First-principles data

Q: What does DFT (PBEsol) give for Hf4SiP in I422?
A: The ρ(300 K) is 18.7 μΩ cm.

Task: estimate the DFT (PBEsol) result for tetragonal In4CuPt in I422.
Answer: ρ(300 K) 12.1 μΩ cm

Q: What does DFT (PBEsol) give for Sr2AgMg in Amm2 (on the lattice of Sr2AgZn)?
A: The ρ(300 K) is 19.9 μΩ cm.

Q: What does DFT (PBEsol) give for cubic Au7Pd in Fm-3m?
A: The ρ(300 K) is 3.2 μΩ cm.

Q: What does r2SCAN meta-GGA give for trigonal Nb3Ta2CN4 in P3m1?
A: The ρ(300 K) is 24.0 μΩ cm.

Q: What does DFT (PBEsol) give for orthorhombic WNb2Si6 in C222 (at the lattice parameters of V2WSi6)?
A: The ρ(300 K) is 30.2 μΩ cm.

Task: estimate the r2SCAN meta-GGA result for orthorhombic CuV3 in Cmmm (at the lattice parameters of V3Pd).
Answer: ρ(300 K) 41.6 μΩ cm

Q: What does DFT (PBEsol) give for hexagonal CuPtSr in P-6m2?
A: The ρ(300 K) is 7.3 μΩ cm.

Q: What does r2SCAN meta-GGA give for trigonal VWN in P3m1?
A: The ρ(300 K) is 27.0 μΩ cm.

Q: What does DFT (PBEsol) give for ScPd2Ga2 in P-3m1?
A: The ρ(300 K) is 13.9 μΩ cm.

Task: estimate the DFT (PBEsol) result for rhombohedral In3Te in R-3m.
Answer: ρ(300 K) 23.4 μΩ cm

Task: estimate the r2SCAN meta-GGA result for trigonal Ni2LaZnAs2 in P-3m1.
Answer: ρ(300 K) 72.7 μΩ cm

Q: What does r2SCAN meta-GGA give for orthorhombic SnAl3Ru4 in Pmmm (at the lattice parameters of Ru4Al3Ge)?
A: The ρ(300 K) is 8.9 μΩ cm.

In experiments on RhPdO2 (R-3m), the resistivity is 10 μΩ cm (in the basal plane, 300 K, ion-beam-patterned bar).
Task: estimate the DFT (PBEsol) result for RhPdO2 in R-3m.
Answer: ρ(300 K) 10.1 μΩ cm

Q: What does r2SCAN meta-GGA give for rhombohedral Au2Zr3Ti3 in R32 (at the lattice parameters of Ti3Nb3Au2)?
A: The ρ(300 K) is 36.3 μΩ cm.

Task: estimate the DFT (PBEsol) result for hexagonal ZnCaGe in P63/mmc (remark: doubtful).
Answer: ρ(300 K) 67.7 μΩ cm

Q: What does DFT (PBEsol) give for tetragonal InPd2Au in I4/mmm?
A: The ρ(300 K) is 4.0 μΩ cm.

Task: estimate the DFT (PBEsol) result for rhombohedral IrCa2B in R3m.
Answer: ρ(300 K) 19.0 μΩ cm

Q: What does DFT (PBEsol) give for VNiGa2 in P4/mmm?
A: The ρ(300 K) is 33.5 μΩ cm.

Task: estimate the DFT (PBEsol) result for RuIr2CuAl4 in P4mm.
Answer: ρ(300 K) 9.0 μΩ cm

Q: What does DFT (PBEsol) give for trigonal WTaN in P31m (at the lattice parameters of TaNbN)?
A: The ρ(300 K) is 66.2 μΩ cm.

Task: estimate the r2SCAN meta-GGA result for cubic Pt3W in Pm-3m (remark: doubtful).
Answer: ρ(300 K) 60.2 μΩ cm

Task: estimate the r2SCAN meta-GGA result for cubic Cu4ZnRh in F-43m (at the lattice parameters of RhAuCu4).
Answer: ρ(300 K) 20.1 μΩ cm

Task: estimate the DFT (PBEsol) result for tetragonal Al2RuW in I4/mmm (at the lattice parameters of WRuNi2).
Answer: ρ(300 K) 12.0 μΩ cm